DFT results

monoclinic Na2FeIO6 (space group P2_1/c, No. 14) by r²SCAN+U → volume 10.9 Å³ per atom
rhombohedral lithium metaarsenate (space group R3c, No. 161), no spin by HSE06 → volume 8.4 Å³ per atom [experiment: LiAsO3 (R-3): volume = 9.48 Å³/atom (diffraction)]